Calculated properties

Q: What does DFT-PBEsol give for Zr2NbAuN (P4/mmm)?
A: The volume per atom is 16.4 Å3/atom.

Q: What does DFT-HSE06 give for Zn2PdY3 (P-3m1, No. 164)?
A: The volume per atom is 22.5 Å3/atom.

Task: estimate the DFT-HSE06 result for Sn7Ge (Cm, No. 8) (P = 6 GPa).
Answer: volume per atom 30.3 Å3/atom

Q: What does DFT-r2SCAN give for Hg2MgO3 (P-3m1, No. 164)?
A: The volume per atom is 12.7 Å3/atom.

Q: What does r2SCAN-L give for TcKRb2O4 (I-4, No. 82)?
A: The volume per atom is 19.9 Å3/atom.

Task: estimate the DFT-PBEsol result for Tl2MgCaBrCl5 (P1, No. 1).
Answer: volume per atom 26.6 Å3/atom

Task: estimate the DFT-r2SCAN result for V3B4 (Immm, No. 71) ([100] axis strained uniaxially by -2%).
Answer: volume per atom 8.3 Å3/atom
In experiments on unstrained V3B4 (Immm), the volume is 8.62 Å³/atom (295 K, diffraction).

Q: What does AM05 give for Al5AsSb4 (R3m, No. 160) (P = 1.5 GPa)?
A: The volume per atom is 27.4 Å3/atom.

Task: estimate the MACE-MPA-0 (machine-learned potential) result for Mg2BaP2O8 (P-3, No. 147).
Answer: volume per atom 15.9 Å3/atom

Q: What does DFT-HSE06 give for In2Li2TeSe3 (C2, No. 5)?
A: The volume per atom is 27.9 Å3/atom.

Task: estimate the SevenNet-l3i5 (machine-learned potential) result for PdB2O4 (C2/c, No. 15).
Answer: volume per atom 9.1 Å3/atom
In experiments on PdB2O4 (I-42d), the volume is 9.24 Å³/atom (diffraction).

Q: What does DFT-HSE06 give for Al2ScB6 (P6/mmm, No. 191)?
A: The volume per atom is 8.9 Å3/atom.

Q: What does DFT-r2SCAN give for CuLiO (I4/mmm, No. 139)?
A: The volume per atom is 11.2 Å3/atom.
Measurements on CuLiO (I4/mmm) find a volume of 11.50 Å³/atom (diffraction).

Task: estimate the rSCAN result for Ta4AlSi (I422).
Answer: volume per atom 16.5 Å3/atom

Q: What does AM05 give for Ir3Ti5 (P4/mmm, No. 123)?
A: The volume per atom is 14.8 Å3/atom.

Task: estimate the DFT-HSE06 result for NiIrScMg (F-43m, No. 216).
Answer: volume per atom 15.2 Å3/atom

Task: estimate the WC result for Al3YO6 (R3, No. 146) ([0001] axis strained uniaxially by +1.5%).
Answer: volume per atom 9.8 Å3/atom

Q: What does DFT-PBEsol give for Cu2RuNb (P4/mmm, No. 123)?
A: The volume per atom is 13.4 Å3/atom.

Task: estimate the DFT-PBEsol result for TaVC2 (R-3m, No. 166).
Answer: volume per atom 9.9 Å3/atom

Task: estimate the PET-MAD-S 1.6+D3(BJ) (machine-learned potential) result for PbPdF6 (R-3, No. 148) (biaxially strained by -1% in the (0001) plane).
Answer: volume per atom 14.8 Å3/atom

Task: estimate the DFT-r2SCAN result for CuRbS (I4/mmm, No. 139) (I4/mmm starting geometry).
Answer: volume per atom 32.8 Å3/atom

Q: What does DFT-PBEsol give for SnAg4Cu (C2/m, No. 12)?
A: The volume per atom is 16.8 Å3/atom.

Q: What does TM give for AlB2-type HfB2 (P6/mmm, No. 191) ([11-20] axis strained uniaxially by -1.5%)?
A: The volume per atom is 9.6 Å3/atom.
Experiment gives unstrained HfB2 (P6/mmm) a volume of 9.90 Å³/atom (diffraction).

Q: What does DFT-r2SCAN give for InTi2N (R-3m, No. 166)?
A: The volume per atom is 14.3 Å3/atom.